DFT results

formula; symmetry; system; functional; remark; result; observed
monoclinic ordered NbAs₀.₇₅P₀.₂₅; C2, #5; -; GGA-PBEsol; -; volume per atom 16.7 Å^3/atom; -
W4Ge3Si5; Amm2; neutral W vacancy (next to 1 Ge and 9 Si), 24-atom cell, from the pure elements; r²SCAN; -; energy of formation 3.42 eV; -
monoclinic ordered Hf₀.₇₅Zr₀.₂₅SnS₄; P2/m, #10; -; r²SCAN; -; "hole effective mass (harmonic mean over directions) 0.738 m0; ΔH_mix relative to ZrSnS₄ (Imma) and HfSnS₄ (Imma) 0.128 meV atom⁻¹"; -
tetragonal ZnS; I4̄m2, #119; neutral Zn vacancy, (001) biaxial strain ε = -1.2%, 32-atom cell, S-rich limit; PBEsol+D3; doubtful: it includes the strain energy of another functional's geometry; energy of formation 2.69 eV; -
cubic In₃YN₄; Pm3̄m, #221; -; SCAN; doubtful: the average over energy may be far from the value at the Fermi level itself, and can even change the other way; N(E) within ~0.4 eV of EF 0.178 states/eV per atom; -
SnO2; P3121; (0001) surface, 10.4 Å film; HSE06@PBE; -; conduction band minimum below the vacuum level 5.32 eV; SnO2 (P42/mnm): electron affinity = 4.8 eV
double perovskite InNaCs₂Cl₆; -; (110) face, film thickness 11.1 Å; PET-OMat-S (machine-learned potential); -; specific surface energy 0.16 J m⁻²; -
monoclinic KSbS₂; C2/c, #15; (001) face, film thickness 14.6 Å; PBE0@PBE; -; VBM depth below vacuum 5.52 eV; -
orthorhombic Zr₂HfCN₂; Immm, #71; -; GGA-PBE; -; volume per atom 12.3 Å^3/atom; -
monoclinic IrCo₂PdSi₈; P2/m, #10; -; r2SCAN+rVV10; doubtful: it includes the strain energy of another functional's geometry; ΔH_mix relative to PdCo₃Si₈ (Cmmm) and PdIr₃Si₈ (Cmmm) 11.95 meV atom⁻¹; -
trigonal GaAl₂NP₂; P3m1, #156; Ge substituting for Ga, 1 out of 4; PBE+D3; doubtful; "total spin magnetic moment of the cell 0.019 Bohr magnetons; maximum spin magnetic moment on a single atom 0.002 Bohr magnetons"; -
rhombohedral MgSiN₂; R3m, #160; O substituting for N (3-fold site), 1 out of 14; r²SCAN; -; "total spin magnetic moment of the cell 1 Bohr magnetons; maximum spin magnetic moment on a single atom 0.210 Bohr magnetons"; -
rhombohedral SnPbO₂; R3m, #160; (112̄0) face, film thickness 7.6 Å; GGA-PBE; -; specific surface energy -0.16 J m⁻²; -
cubic ordered LiZnAs₀.₂₅P₀.₇₅; P4̄3m, #215; -; PET-OMat-S (machine-learned potential); -; volume per atom 16.3 Å^3/atom; -
GaAs; P3m1; C substituting for As, 1 in 18; PBE+D3(BJ); doubtful: it includes the strain energy of another functional's geometry; substitution energy E_sub 2.51 eV; -
B2 CoBe; -; Fe substituting for Be, 1 out of 16; GGA-PBE; -; "unit cell dimension a 2.607 Å; mean dopant–neighbour distance over the 8 closest atoms 2.302 Å; atomic volume change ΔΩ/Ω0 1.792 %"; -
NbRu2Al; Fm-3m; (110) surface, 6.5 Å film; r²SCAN; -; "avg. NN distance rNN 2.599 Å; slab thickness d between the centres of the outermost atoms 4.535 Å; smallest interatomic separation 2.555 Å"; -
L10 PtCo; P4/mmm, #123; -; GGA-PBE; -; "N(E) within ~0.4 eV of EF 1.138 states/eV per atom; spin polarisation in the vicinity of the Fermi level -58.38 %; maximum spin magnetic moment on a single atom 1.911 Bohr magnetons"; ordered moment = 1.7 μB (for Co, on a powder)
orthorhombic MoCoSi₄; Cmmm, #65; -; GGA-PBEsol; -; computed band gap 0.00 eV; -
MgO; -; (110) face, film thickness 6.0 Å; GGA-PBEsol; -; specific surface energy 2.31 J m⁻²; MgO (Fm-3m): mean surface energy = 1 J/m² (298 K)
HgZnSeTe; P3m1; (11-20) surface, 12.9 Å film; PET-MAD-S 1.6 (machine-learned potential); -; specific surface energy 0.24 J m⁻²; -
tetragonal ordered Sc₀.₆In₀.₂Al₀.₂N; I4mm, #107; (110) face, film thickness 6.6 Å; DFT-LDA; -; computed direct band gap 1.077 eV; -
tetragonal In₂CuPS₂; I4̄m2, #119; -; GGA-PBE; -; computed E_LUMO − E_HOMO 0.000 eV; -
HfSSe; P21/m; -; PBE+D3(BJ); -; "computed maximum gap around the Fermi energy 0.538 eV; computed E_LUMO − E_HOMO 0.538 eV"; -
α′-CoFe; -; (110) face, film thickness 9.9 Å; GGA-PBEsol; -; vacuum work function 4.99 eV; -
1T-CoTe₂; -; -; DFT-LDA; -; "N(E) within ~0.2 eV of EF 0.526 states/eV per atom; average electron speed at the Fermi level 5.499 10⁵ m/s"; -
rhombohedral ordered Zr₀.₅Ti₀.₅N; R3̄m, #166; neutral Ti vacancy, 32-atom supercell; GGA-PBE; -; N(E) within ~0.4 eV of EF 0.317 states/eV per atom; -
K2PtCl6-type Rb₂TeCl₆; -; -; GGA-PBE; -; formation energy -1.34 eV per atom; formation enthalpy = -1237 kJ/mol (single crystal, 298 K)
rhombohedral HfTi₃CN₃; R3m, #160; at a (0001) biaxial strain of +4.5%; GGA-PBEsol; -; N(E) within ~0.4 eV of EF 0.371 states/eV per atom; -
MgZn4O5; Cm; neutral Zn vacancy (site 3 of 4), 30-atom cell; GGA-PBE; -; "total spin magnetic moment of the cell 2 Bohr magnetons; maximum spin magnetic moment on a single atom 0.245 Bohr magnetons"; -
InN; -; (101̄0) face, film thickness 6.2 Å; HSE; -; computed direct band gap 1.341 eV; bulk InN (P63mc): band gap = 0.7 eV (photoluminescence)
Al₂AgCo; -; (110) thin film, thickness ≈ 8 Å, indices referred to the ordered cell; WC; -; "N(E) within ~0.2 eV of EF 0.489 states/eV per atom; maximum spin magnetic moment on a single atom 0.096 Bohr magnetons"; -